DFT results

crystal; space group; system; method; remark; result; lab value
ordered W₀.₅Mo₀.₅SSe; Pm; nanosheet, 1 layer; GLLB-SC; -; conduction-band effective mass 0.39 m0; -
Cd3In2SnO8; P1; Ga substituting for In (7-fold site), 1 in 4; HSE06@PBE; -; "theoretical max. energy gap near EF 1.558 eV; theoretical E_LUMO − E_HOMO 1.558 eV"; -
B2 Co1 Fe1; Pmn2₁; (100) face, 7.5 Å film; PBE; -; work function 5.0 eV; -
zinc-blende GaSb; F-43m; -; MACE-MPA-0 (machine-learned potential); -; volume per atom 30 Å^3/atom; -
Ir2 Mo1 Si2 Ta1; Pmc2₁; -; SevenNet-l3i5 (machine-learned potential); -; K0 229 GPa; -
Ni1 Pt1 Zn2; -; (110)-oriented film, about 9 Å thick ({101} on the underlying tetragonal axes), with Pd for the outermost Ni; LDA; doubtful; average DOS within approximately ±0.2 eV of the Fermi level 0.323 states/eV per atom; -
β-cesium chloride; -; (001) face, 3.4 Å film; PBE+D3; doubtful; theoretical energy gap 5.1 eV; bulk CsCl (Pm-3m): band gap = 8.3 eV
Se1 Te2 Zn3; P3m1; neutral O interstitial, 36-atom cell, from the pure elements; r²SCAN; doubtful: it includes the strain energy of another functional's geometry; formation enthalpy -0.2 eV; -
TaS₂ (tantalum(IV) sulfide); R-3m; nanosheet, 2 layers; r2SCAN+rVV10; -; average DOS within approximately ±0.2 eV of the Fermi level 0.461 states/eV per atom; -
Ge1 Se6 Sn2; -; nanosheet; PBE+D3(BJ); -; CBM depth below vacuum 5.5 eV; -
C1 N1 Nb2; C2/m; (100) face, 6.7 Å film; PBE; -; work function 3.4 eV; -
Fe1 Mn1 V2; P4/mmm; (110) face, 6.0 Å film; PBEsol; doubtful; surface energy γ 3.1 J m⁻²; -